Computed values

When Zn5Se2Te3 (I-4m2) is calculated with GGA-PBE, the cell parameter a is 4.254 angstrom, the c-axis length is 29.89 angstrom, the density ρ is 5.328 g/cm^3 and the avg. NN distance rNN is 2.576 angstrom.
We ran MACE-MPA-0 (machine-learned potential) on MoNi (R-3m) (remark: without LO-TO splitting) and found that its ω_max(Γ) is 155 1/cm.
We ran GGA-PBE on In8As5Sb3 (Pm) (on the lattice of In8P5Sb3) and found that its avg. NN distance rNN is 2.656 angstrom and its average nearest-neighbor distance at the 4-coordinate As site is 2.649 angstrom.
When ZrTiSi2 (Pmc21) (-2% uniaxial strain along [100]) is calculated with CHGNet 0.3.0 (machine-learned potential), the E_strain is 1.534 meV per atom and the uniaxial normal stress (compression negative) is -1.619 GPa.
When W5Mo3 (P2) (+2.25% shear strain between [001] and [010]) is calculated with EAM (force field), the E_strain is 3.548 meV per atom and the shear component of the stress tensor is 3.194 GPa.
We ran r²SCAN on Cd4S2SeTe (Cm) (-1% biaxial strain in the (001) plane) and found that its cell parameter a is 15.80 angstrom, its lattice parameter b is 4.292 angstrom, its c-axis length is 7.513 angstrom, its density ρ is 5.276 g/cm^3, its avg. NN distance rNN is 2.599 angstrom and its minimum first-shell coordination distance d_min of Se is 2.643 angstrom.
We ran GGA-PBE on FeNiSi2 (P21) (+1% uniaxial strain along [100]) and found that its mean atomic volume is 11.2 Å³/atom.
We ran r²SCAN on Sr2ZrPbO6 (Pmm2) (remark: doubtful: it includes the strain energy of another functional's geometry) and found that its E_form is -2.72 eV/atom.
We ran GGA-PBE on a 2D sheet of Sn3GeS8 (+3% uniaxial strain along a shortest lattice vector) and found that its EA is 5.96 eV.
We ran GGA-PBEsol on CeRhCd2In3 (P-4m2) and found that its total magnetic moment per atom is 0.10 μB per atom.
We ran GGA-PBEsol on BaMg2Sb2 (Cmc21) and found that its mean atomic volume is 30.3 Å³/atom. In the lab, BaMg2Sb2 (P-3m1) shows a volume of 31.92 Å³/atom (diffraction).
When Li2VSe2 (P-4m2) (P-4m2 order with 33% unlike pairs) is calculated with r²SCAN, the DOS within ~0.4 eV of EF is 0.346 states/eV per atom, the spin polarization near EF is 99.57 % and the highest spin moment of any atom is 2.586 μB.